NbYGe in I4/mmm | MS2 | theoretical band gap Eg 0.00 eV
magnesium metagermanate in P21/m, +1.5% axial strain in the [010] direction | SCAN0 | theoretical band gap Eg 6.08 eV; vs experiment: unstrained MgGeO3 (Pbca): optical gap 5.68 eV (polycrystal, 295 K, diffuse reflectance)